DFT results

crystal & symmetry & system & method & remark & result & observed \\
\hline
Al3BAs4 & P-43m & - & DFT-PBE & doubtful & mean electronic relative permittivity 10.97 & - \\
sphalerite-type CdSe & - & ε_[001] = +1.5%, uniaxial & vdW-DF-C09 & - & energy relative to the unstrained cell 0.436 meV/atom; uniaxial stress, positive in tension 0.329 GPa & - \\
FePO$_{4}$-II & - & spins antiparallel between neighbouring (001) planes & rSCAN & doubtful: it includes the strain energy of another functional's geometry & energy relative to the ferromagnetic start -39.26 meV per Fe atom & - \\
Cd6PAs3 & R-3m & - & DFT-PBEsol & - & formation energy 0.1 eV/atom & - \\
NiHI & P63/mmc & +1.5% uniaxial strain along [0001], other dimensions held & DFT-PBE & - & energy relative to the unstrained cell 1.442 meV/atom; uniaxial stress, positive in tension 1.776 GPa & - \\
BaSi6N8 & Imm2 & +1.8% shear strain between [001] and [010] & DFT-r2SCAN & - & electron effective mass 1.11 m_e & - \\
Ge3N2P2 & Pm & +2% biaxial strain in the (001) plane, other dimensions held & SevenNet-0 (machine-learned potential) & - & energy relative to the unstrained cell 4.326 meV/atom; mean in-plane stress, positive in tension 1.980 GPa & - \\
LiAlCl$_{4}$ & - & 2D form, same cell size and shape as LiGaCl$_{4}$ & DFT-PBEsol & - & ionization potential 7.8 eV & - \\
MgAg & R$\bar{3}$m & (0001) in-plane biaxial strain of -4.5% & DFT (LDA) & - & lattice constant a 2.848 Å; lattice constant c 13.95 Å; density 6.724 g/cm³; mean distance to the nearest neighbour 2.847 Å; shortest distance from Ag to its first shell of neighbours 2.847 Å; longest distance from Ag to its first shell of neighbours 2.848 Å & unstrained MgAg (beta', Pm-3m): density 6.111 g/cm³ (single crystal, 77 K) \\
β-InSe & - & at 2 GPa & HSE06@PBE & - & theoretical smallest direct gap 1.134 eV & InSe (P63/mmc) at ambient pressure: band gap 1.34 eV (12 K, photoluminescence) \\
Ge$_{2}$CO$_{6}$ & C2 & - & MACE-MPA-0 (machine-learned potential) & - & shear modulus (Hill average) 39.51 GPa; Young's modulus (Hill average) 100.7 GPa; Poisson's ratio (Hill average) 0.274; longitudinal speed of sound in a polycrystal 5.644 km/s; transverse speed of sound in a polycrystal 3.150 km/s; elastic Debye temperature 459.5 K & - \\
TiN & - & - & WC & - & volume 9 Å³/atom & volume 9.51 Å³/atom (diffraction) \\